Calculated properties

GeSiO4 (Pmn21), (100) surface, 5.6 Å film / DFT (PBEsol) / electron affinity: 5.3 eV
Si(111) slab, film thickness: 12.6 Å, termination: H / HSE06@PBE / electron affinity: 3.5 eV
AlBN₂, film, in (010) orientation,, ~10 Å thick, indexed on the ordered crystal's axes, outermost Al replaced by Sc / DFT (PBE) / electron affinity: 2.0 eV
AgCuIn2S4 (I-4), (100) surface, 5.6 Å film / HSE06 hybrid DFT / electron affinity: 4.0 eV
InTe (R3m), sheet, 1 layer / r2SCAN+D3(BJ) / electron affinity: 3.7 eV
perovskite MgGeO₃(100) slab, film 10.3 angstroms in thickness / HSE06@PBE / electron affinity: 4.0 eV
wurtzite CdTe(101̄0) slab (P6₃mc, hexagonal), film 7.9 angstroms in thickness / DFT (PBEsol) / electron affinity: 3.7 eV [measured: CdTe (F-43m): electron affinity 4.28 eV]
KAlMo2O8 (P-3m1), (10-10) surface, 4.9 Å film / HSE06@PBE / electron affinity: 5.5 eV